Calculated properties

* Mg$_3$STe$_2$ [Imm2, #44]: r2SCAN meta-GGA ρ$_{calc}$ 3.366 g/cc, mean nearest-neighbour distance 2.576 Å, lattice constant a 4.380 Å, cell parameter along the b axis 13.19 Å, unit-cell parameter c 6.152 Å, Mg-site bond length averaged over the 4 nearest neighbours 2.687 Å
* AlZnAuSc [F-43m, #216]: HSE06 hybrid DFT C$_{44}$ 58.68 GPa, ν (Hill average) 0.346, longitudinal sound velocity v$_l$ (polycrystalline) 4.379 km s⁻¹, S-wave velocity of the polycrystalline material 2.125 km s⁻¹, Debye temperature Θ$_D$ from the average sound velocity 276.2 K
* montroydite (mercury monoxide) [Pnma, #62], -1% equibiaxial strain in (001): HSE06+D3 (remark: without LO-TO splitting) highest Γ-point phonon frequency 616 cm^-1
* Sn$_4$Ga$_2$Co$_2$SrBa [Amm2, #38]: DFT (PBEsol) heat of formation -0.40 eV per atom
* cotunnite-type cadmium difluoride: TM mean atomic volume 12.0 Å3/atom [lab value: CdF2 (Fm-3m): volume = 13.03 Å³/atom (diffraction)]
* Zr2B [R3m]: DFT (PBEsol) (remark: without LO-TO splitting) highest Γ-point phonon frequency 766 cm^-1
* Ba2Pb2SbSe2Br [I4/mmm]: HSE06 hybrid DFT electron effective mass m* 0.19 mₑ
* SnCSi [Imm2, #44], biaxially strained by +2.4% in the (001) plane, cell otherwise fixed: DFT (PBEsol) (remark: without LO-TO splitting) highest Γ-point phonon frequency 564 cm^-1